optB88-vdW predicts that Ta₂WS₆ [Cm] (remark: doubtful: it includes the strain energy of another functional's geometry) has a formation energy of -1.20 eV/atom. LDA predicts that Ge₆SiC₃ [Cm] has a formation energy of 0.45 eV/atom. PBE gives ScGaO3 [R-3] a formation energy of -2.69 eV/atom. In the lab, HfO2 (P21/c) shows a formation enthalpy of -1145 kJ/mol (298 K, Barin thermochemical tables). TPSS predicts that monoclinic hafnium oxide [P2₁/c] (remark: doubtful: it includes the strain energy of another functional's geometry) has a formation energy of -3.62 eV/atom. r²SCAN predicts that InScAl₂O₆ [R3] (remark: doubtful: it includes the strain energy of another functional's geometry) has a formation energy of -3.07 eV/atom. PBE gives LaPt₅ [P6/mmm] (remark: doubtful: it includes the strain energy of another functional's geometry) a formation energy of -0.75 eV/atom. optB88-vdW predicts that In₅Al₃AsPSb₆ [Pm] (remark: doubtful: it includes the strain energy of another functional's geometry) has a formation energy of -0.16 eV/atom. PET-OMat-S (machine-learned potential) gives a sheet of Sn₂RhVTe₆ a formation energy of -0.20 eV/atom. PBEsol predicts that Nb3Cr3Ga2 [R32] has a formation energy of -0.07 eV/atom. PBE+D3(BJ) predicts that GaAl₄As₂P₃ [P1] (remark: doubtful: it includes the strain energy of another functional's geometry) has a formation energy of -0.51 eV/atom. PBE gives Na₃HF₂ [C2/m] a formation energy of -1.87 eV/atom. PBE gives chalcopyrite magnesium silicon arsenide (remark: doubtful: it includes the strain energy of another functional's geometry) a formation energy of -0.31 eV/atom.